pentaniobium trisilicide (Nb5Si3) [#140]
functional: DFT-HSE06
theoretical band gap: 0.0 eV
observed: band gap 0 eV (metallic, no gap)

TiPt5P [P4/mmm]
functional: PET-OMat-S (machine-learned potential)
elastic constant C44: 60.58 GPa
Poisson's ratio (Hill average): 0.350
longitudinal speed of sound in a polycrystal: 4.359 km/s
transverse speed of sound in a polycrystal: 2.091 km/s
elastic Debye temperature: 281.0 K

NaLaIn2I6 [#146]
functional: AM05
hole mass (harmonic mean over directions): 1.302 m_e

Al4TeSe5 [#5]
functional: DFT-PBEsol
volume: 21 Å³/atom

Gd2BiO2 [#139], -2% (001) biaxial strain
functional: DFT-PBEsol
volume: 20 Å³/atom

Sc2FeAlC [#123]
functional: MACE-MPA-0 (machine-learned potential)
remark: without LO-TO splitting
highest zone-center phonon frequency: 718 cm-1

CuC2N3 [Cmcm], +1% uniaxial strain along [001]
functional: rev-vdW-DF2
mean electron effective mass: 0.38 m_e

Ga3Al5N8 [#1], ordered, space group P1, 58% unlike pairs
functional: PBE0@PBE
theoretical smallest direct gap: 5.331 eV

TiIrRhIn [I-4m2]
functional: optB86b-vdW
remark: doubtful: it includes the strain energy of another functional's geometry
formation energy: -0.6 eV/atom

K3Ag2AuAs2 [#13]
functional: DFT-r2SCAN
hole mass (harmonic mean over directions): 0.496 m_e
energy relative to the C2/m order: 0.006 meV/atom

Cs2HgSe2 [#12]
functional: MN12-SX
theoretical band gap: 2.0 eV
observed: Cs2HgSe2 (Pbam): band gap 2.9 eV (powder, diffuse reflectance)

CaRhO6Br [#149], -1.2% (0001) biaxial strain
functional: DFT-r2SCAN
energy relative to the unstrained cell: 3.950 meV/atom
mean in-plane stress, positive in tension: -4.035 GPa

Fe5CoNi [Cm], -1.5% biaxial strain in the (100) plane
functional: DFT-r2SCAN
lattice constant a: 9.216 Å
lattice constant b: 2.799 Å
lattice constant c: 6.244 Å
density: 8.291 g/cm³
mean distance to the nearest neighbour: 2.433 Å
shortest distance from Ni to its first shell of neighbours: 2.446 Å

Mg2Zn3O5 [Imm2], -4.5% biaxial strain in the (001) plane, other dimensions held
functional: DFT-PBEsol
remark: doubtful
hole mass (harmonic mean over directions): 0.838 m_e

Cs2BaCd2Te4 [C2/m]
functional: DFT-PBEsol
mean electron effective mass: 0.21 m_e

Y4CoCuS2 [#38], -3% (001) biaxial strain
functional: DFT-r2SCAN
lattice constant a: 3.836 Å
lattice constant b: 3.733 Å
lattice constant c: 22.63 Å
density: 5.556 g/cm³
mean distance to the nearest neighbour: 2.650 Å
shortest distance from Cu to its first shell of neighbours: 2.454 Å

Co5Pd3 [#160], external pressure of 10 GPa
functional: OFR2
net magnetic moment: 1.2 μB/atom

Pb3Ti2O5F4 [#139], external pressure of 4 GPa
functional: DFT-PBEsol
theoretical smallest direct gap: 2.107 eV

Cr2Pd3Pt5 [#6], spin-polarized, FM
functional: DFT-r2SCAN
density of states within about 0.2 eV of the Fermi level: 1.187 states/eV per atom
spin polarisation near the Fermi level: 50.29 %
largest spin moment on one atom: 3.327 μB

CH8N4O4S [#2], external pressure of 0.5 GPa
functional: r²SCAN+rVV10
remark: doubtful
mean electron effective mass: 5.12 m_e

Sc2TiN3 [#63]
functional: DFT-PBEsol
remark: doubtful
energy relative to the I4/mmm order: -0.738 meV/atom

ZnBe2S2Se [#21]
functional: DFT-PBEsol
remark: without LO-TO splitting
highest zone-center phonon frequency: 594 cm-1

FePt2Ni [P2/m]
functional: SCAN+rVV10
net magnetic moment: 1.2 μB/atom

ZrVS2Se2 [#187]
functional: DFT-PBEsol
density of states within about 0.2 eV of the Fermi level: 0.473 states/eV per atom
spin polarisation near the Fermi level: -34.82 %
largest spin moment on one atom: 1.147 μB